Crystal  Symmetry  System  Functional  Remark  Result  experiment
columbium carbide  #194  with the lattice vectors of NbN  DFT (LDA)  doubtful  average Fermi velocity 4.327 10⁵ m/s  -
CuAu-type NaBi  -  -  WC  -  average Fermi velocity 10.25 10⁵ m/s  -
CuRhO2  #12  -  DFT (PBEsol)  -  VRH shear modulus G 46.13 GPa; E_VRH 127.8 GPa; polycrystalline Poisson's ratio ν (Hill average) 0.386; polycrystalline longitudinal sound velocity 5.893 km/s; speed of sound (shear waves, polycrystal) 2.541 km/s; Debye temperature derived from elastic moduli 378.3 K  -
C15 TaV2  Fd-3m  -  DFT (PBE)  -  density of states within about 0.2 eV of the Fermi energy 1.296 states/eV per atom  -
ordered Ge0.75Si0.25  #115  +1.5% strain applied along the [001] axis  DFT (r2SCAN)  -  calculated minimum direct band gap 0.931 eV  -
TiNbC2  #123  -  DFT (PBE)  -  density of states within about 0.2 eV of the Fermi energy 0.324 states/eV per atom; average Fermi velocity 6.218 10⁵ m/s  -
half-Heusler ScNiSb  F-43m  -  DFT (PBEsol)  -  VRH shear modulus G 72.72 GPa; E_VRH 180.2 GPa; elastic tensor component C11 217.5 GPa; elastic tensor component C12 63.68 GPa; elastic tensor component C44 70.05 GPa; polycrystalline Poisson's ratio ν (Hill average) 0.239  -
HfPtSi  #216  +1.5% biaxial strain in (111), no Poisson relaxation  RPBE  -  ΔE vs. the undeformed cell 9.278 meV per atom; average in-plane stress (σxx + σyy)/2 (tensile > 0) 5.001 GPa  -
Sr5Pb3  #139  -  DFT (PBEsol)  -  enthalpy of formation -0.4 eV per atom  -
β-brass (CuZn)  #221  (111) biaxial strain, ε = -2%  DFT (PBEsol)  -  lowest zone-center optical phonon frequency (negative if imaginary) 202.6 cm-1  -
ZnSiN2  R3m  -1.5% biaxial strain in the (0001) plane  PBE+D3(BJ)  -  relative change in the (0001) interplanar spacing 0.752 %  -
lime (CaO)  -  -  rigid-ion Morse (force field)  -  V/N 14 Å³ per atom  volume 13.91 Å³/atom (diffraction)
SrGaSnH  #156  (0001) biaxial strain, ε = +1.6%  DFT (PBEsol)  -  V/N 22 Å³ per atom  unstrained SrGaSnH (P3m1): volume 22.59 Å³/atom (diffraction)
NbW  #221  -  DFT (PBEsol)  -  density of states within about 0.4 eV of the Fermi energy 0.626 states/eV per atom; highest Γ-point phonon frequency of the simulation cell 237.4 cm-1; ΔH_mix from the Im-3m end members Nb and W -45.55 meV per atom  -
cubic tantalum(IV) carbide  -  +3.6% strain applied along the [001] axis  DFT (r2SCAN)  -  product of resistivity and electron mean free path in the ab plane 7.007 10⁻¹⁶ Ω m²; ρ0λ along c 7.426 10⁻¹⁶ Ω m²; ΔE vs. the undeformed cell 25.96 meV per atom; uniaxial stress (+ tensile, − compressive) 20.64 GPa  -
magnesium germanium diarsenide  #122  -  DFT (PBEsol)  -  VRH shear modulus G 24.84 GPa; E_VRH 65.10 GPa; elastic tensor component C11 85.70 GPa; elastic tensor component C12 43.78 GPa; elastic tensor component C13 47.65 GPa  -